Compound & Space group & Case & Method & Mean atomic volume [A^3/atom] & expt. \\
\hline
IrPd5Si3 & I-4m2 & - & r2SCAN & 15.1 & - \\
1T-TaS2 & P-3m1 & - & rVV10 & 19.9 & TaS2 (Fmm2): volume = 35.06 Å³/atom (diffraction) \\
Pb3CdSSe3 & P4mm & +1% biaxial strain in the (001) plane & LDA & 25.9 & - \\
Ag2CuIn2 & P-3m1 & - & MACE-MPA-0 (machine-learned potential) & 20.6 & - \\
Al3GaInSb7Y2 & Cm & - & PET-OMat-S+D3(BJ) (machine-learned potential) & 29.1 & - \\
Au6GaZn & P-6m2 & - & PBEsol & 16.6 & - \\
Cs2InBiI6 & R-3 & - & MACE-MPA-0 (machine-learned potential) & 52.0 & - \\
AgCd2Cu3S8Si2 & C2 & - & BLYP & 21.6 & - \\
SrAg4Zn & P-6m2 & +3% biaxial strain in the (0001) plane & optB88-vdW & 22.6 & - \\
ordered CaAl1.5Ga2.5 & Amm2 & +1% (010) biaxial strain & PET-OMat-S (machine-learned potential) & 21.3 & - \\
AsB4In3N6 & R3m & - & PET-MAD-S 1.6 (machine-learned potential) & 11.1 & - \\
Au2SbSn & P4/mmm & -1.6% axial strain in the [110] direction & PBEsol & 22.3 & - \\